First-principles data

Calculations on ordered In0.5Ga0.5S0.5Se0.5 (R3m) with HSE06+D3(BJ) yield a calculated width of the largest electronic gap close to E_F of 1.450 eV and a calculated occupied-unoccupied gap of 1.450 eV.

Calculations on Sc incorporated on the Bi sublattice (ScBi) (6-fold site) in laitakarite (Bi4Se3) (sublattice concentration 1/16) with SCAN0 (remark: doubtful) yield a calculated width of the largest electronic gap close to E_F of 0.749 eV and a calculated occupied-unoccupied gap of 0.749 eV.

As measured, undoped InYO3 (P63cm) has a band gap of 3.8 eV (powder, diffuse reflectance edge). Calculations on C incorporated on the O sublattice (CO) (site 3 of 4) in hexagonal InYO3 (P63cm) (sublattice concentration 1/18) with HSEsol yield a calculated width of the largest electronic gap close to E_F of 2.062 eV, a calculated occupied-unoccupied gap of 2.062 eV, a net spin magnetisation per cell of 2 μ_B and a highest spin moment of any atom of 1.172 μ_B.

With HISS, we obtain for a neutral Se vacancy (site 5 of 6) in Ga8TeSe6S (P3m1) (48-atom cell) a calculated width of the largest electronic gap close to E_F of 0.902 eV and a calculated occupied-unoccupied gap of 0.902 eV.